| Compound | Symmetry | System | Method | Remark | Result | experiment |
|---|---|---|---|---|---|---|
| indium gallium arsenide In3Ga2As5 | Cm | V_As^{0} defect (next to 3 Ga and 1 In), 30-atom simulation cell, with respect to the elemental phases | DFT (PBEsol) | - | E_f 2.7 eV | - |
| KSrCO3F | P-6m2 | (11-20) face, 7.8-Å-thick slab | r2SCAN+D3(BJ)-ATM | - | surface energy 0.6 J/m² | - |
| MgZnSe2 | R3m | (11-20) surface, 4.1 Å film | GLLB-SC | - | theoretical band gap Eg 5.0 eV | - |
| intermetallic NbNi2Al | Fm-3m | Zr_Nb defect, 1/8 substitution | PET-OMat-S (machine-learned potential) | - | energy of substitution -0.8 eV | - |
| Ga5As4Sb | Cm | - | DFT (PBE) | doubtful: it includes the strain energy of another functional's geometry | ΔHf -0.3 eV/atom | - |
| C | - | N_C defect in a sheet, +1.5% in-plane biaxial strain, 12.5% N doping | DFT (PBE) | doubtful | E_vac − EF 3.5 eV | - |
| Zr2CSi | Pmc2_1 | C_Si^{0} defect, 32-atom simulation cell, with respect to the elemental phases | DFT (PBE) | doubtful: it includes the strain energy of another functional's geometry | E_f 0.7 eV | - |
| intermetallic Ni3Cd2Sn2 | C2/m | (001) face, 9.8-Å-thick slab | MACE-MPA-0 (machine-learned potential) | - | surface energy 0.8 J/m² | - |
| GeSi3C | Cm | - | DFT (PBEsol) | - | shortest interatomic distance 1.891 Å | - |
| rutile VO2 | - | - | DFT (PBEsol) | - | density of electronic states g(E) within roughly 0.2 eV on either side of the Fermi level 0.502 states/eV per atom; spin polarisation in the vicinity of the Fermi level 82.85 %; maximum spin magnetic moment on a single atom 1.014 μB | - |
| Sc2BAlN4 | P3m1 | - | B3LYP | - | theoretical band gap Eg 4.3 eV | - |
| hexagonal WO3 | P6/mmm | (11-20) surface, 8.6 Å film | DFT (PBEsol) | - | ionisation energy 6.9 eV | - |
| lutetium indium aluminum oxide LuInAl2O6 | R3 | - | DFT (PBEsol) | - | directionally averaged hole effective mass (harmonic mean) 2.148 mₑ; enthalpy of mixing ΔH_mix from the R3c end members LuAlO3 and InAlO3 12.76 meV per atom | - |
| intermetallic Ag3Cu3In2 | Pmm2 | - | DFT (PBEsol) | - | a-axis length 3.720 Å; cell length b 4.115 Å; cell parameter along the c axis 8.206 Å | - |
| scandium aluminum gallium nitride ScAl4GaN6 | Cm | - | r2SCAN meta-GGA | doubtful: it includes the strain energy of another functional's geometry | ΔHf -1.3 eV/atom | - |
| zinc-blende CdS | F-43m | - | DFT (PBE) | - | cell volume per atom 26 Å3/atom | volume = 24.81 Å³/atom (diffraction) |
| 6R-TaS2 | R3m | - | PBE+D3(BJ) | - | density of electronic states g(E) within roughly 0.2 eV on either side of the Fermi level 0.542 states/eV per atom | - |
| BeZnSTe | R3m | (11-20) face, 7.8-Å-thick slab | r2SCAN meta-GGA | - | electron affinity (EA) 3.2 eV | - |
| thallium lead iodide TlPbI3 | Cmcm | (110) face, 13.1-Å-thick slab | HSE03 | - | theoretical lowest direct band-gap energy E_dir 2.884 eV | bulk TlPbI3 (Cmcm): band gap = 2.3 eV |
| rock-salt InP | Fm-3m | C_P defect, 1/16 substitution | DFT (PBEsol) | doubtful | energy of substitution 3.3 eV | - |
| VCr3B3C | Amm2 | (010) surface, 7.3 Å film | DFT (PBEsol) | doubtful | E_vac − EF 4.6 eV | - |
| Ni2GeSi | P21 | (100) surface, 13.7 Å film | DFT (PBE) | doubtful: it includes the strain energy of another functional's geometry | surface energy 0.4 J/m² | - |
| gray tin (Sn) | - | - | PET-OMat-S (machine-learned potential) | - | highest zone-center phonon frequency of the computed cell 178.0 1/cm | - |
| rutile SnO2 | - | (100) face, 9.5-Å-thick slab | DFT (PBEsol) | - | electron affinity (EA) 6.4 eV | SnO2 (P42/mnm): electron affinity = 4.9 eV |